{"compound": "B₂Co₃Ga₂", "space_group": "Cmmm", "method": "HSE", "DOS within ~0.2 eV of E_F [states/eV per atom]": 0.361}
{"compound": "GaPPt₅", "space_group": "P4/mmm", "system": "under uniaxial strain of -4.5% in the [110] direction", "method": "HSE", "calculated energy band gap [eV]": 0.0}
{"compound": "ordered CuAlSe₁.₅S₀.₅", "space_group": "C2", "method": "HSE", "calculated energy band gap [eV]": 2.5}
{"compound": "Au₂Cu₂Sn", "space_group": "I4mm", "method": "DFT-LDA", "formation energy [eV/atom]": 0.0}
{"compound": "AsGaIn₂Sb₂", "space_group": "P4̄m2", "system": "pressure: 4 GPa", "method": "DFT-LDA", "volume [Å3/atom]": 28}
{"compound": "H₄I₃NSn", "space_group": "R3", "method": "r²SCAN", "formation energy [eV/atom]": -0.6}
{"compound": "ZnTe (zinc telluride)", "method": "r²SCAN", "lattice parameter a [Å]": 6.114, "volumetric mass density [g/cm3]": 5.609, "average nearest-neighbor distance [Å]": 2.647, "avg. distance from Te to its 4 NNs [Å]": 2.647, "expt.": "a = 6.102 Å (sphalerite, 298 K), density 5.51 g/cm³ (300 K)"}
{"compound": "CoB", "space_group": "P63/mmc", "method": "DFT-LDA", "volume [Å3/atom]": 8, "expt.": "CoB (Pnma): volume 7.86 Å³/atom (diffraction)"}